Calculations on Nb4As2O (P-6m2) with MACE-MPA-0 (machine-learned potential) yield a volume of 16.4 Å³/atom.

With SevenNet-l3i5 (machine-learned potential), we obtain for ZrNbN2 (P-6m2) (+1.5% biaxial strain in the (0001) plane) a volume of 11.7 Å³/atom.

With PBE+D3(BJ), we obtain for ScB2N3 (P-6m2) a volume of 11.3 Å³/atom.

Calculations on SnZnO2 (P4mm) (at 6 GPa) with DFT-LDA (remark: doubtful: it relaxed to a cell whose proportions differ from the given one's by over 8%) yield a volume of 13.5 Å³/atom.

Calculations on thallium monochloride (Pm-3m) with GGA-PBE yield a volume of 29.4 Å³/atom. Experimentally, it has a volume of 29.68 Å³/atom (diffraction).

With GGA-PBEsol, we obtain for Hg7ZnSe3Te5 (R3m) (ε_biax = +0.75% in the (0001) plane) a volume of 31.9 Å³/atom.

Calculations on shandite-type Ni3Sn2S2 (R-3m) (ε_biax = -0.5% in the (10-10) plane) with PET-OMat-S (machine-learned potential) yield a volume of 16.6 Å³/atom. In the lab, unstrained Ni3Sn2S2 (R-3m) shows a volume of 16.25 Å³/atom (diffraction).

Calculations on AuInSeTe (P3m1) (at 6 GPa) with GGA-PBE yield a volume of 28.3 Å³/atom.

With GFN1-xTB (tight binding), we obtain for Ga2Al2SbAs3 (R3m) a volume of 23.9 Å³/atom.

With optB88-vdW, we obtain for NbPBr (P-6m2) a volume of 21.3 Å³/atom.

Calculations on Ti4NbN5 (C2/m) with GFN1-xTB (tight binding) yield a volume of 8.6 Å³/atom.

With PBE+D3(BJ), we obtain for NbSeTe (P3m1) a volume of 23.2 Å³/atom.